Ga₃Al₄As₇ (space group Imm2), Te incorporated on the As sublattice (TeAs) (site 2 of 4), sublattice concentration 1/14; HSE; theoretical maximum bandgap in the neighbourhood of the Fermi energy 1.823 eV; theoretical energy separation between the highest filled and lowest empty states 0.000 eV
β-BiNbO₄, Sr incorporated on the Bi sublattice (SrBi) (6-fold site), sublattice concentration 1/4; r²SCAN; theoretical maximum bandgap in the neighbourhood of the Fermi energy 2.324 eV; theoretical energy separation between the highest filled and lowest empty states 0.158 eV; vs experiment: undoped BiNbO4 (P-1): band gap = 3.36 eV (powder, diffuse reflectance)
CuHgF₅ (space group C2/m), Cd incorporated on the Hg sublattice (CdHg), sublattice concentration 1/4; vdW-DF2; theoretical maximum bandgap in the neighbourhood of the Fermi energy 1.856 eV; theoretical energy separation between the highest filled and lowest empty states 0.000 eV
α-cristobalite GeO₂, Ir incorporated on the Ge sublattice (IrGe), sublattice concentration 1/8; TPSS (remark: doubtful); theoretical maximum bandgap in the neighbourhood of the Fermi energy 0.866 eV; vs experiment: undoped GeO2 (rutile, P42/mnm): optical gap = 5.35 eV (direct-allowed transition)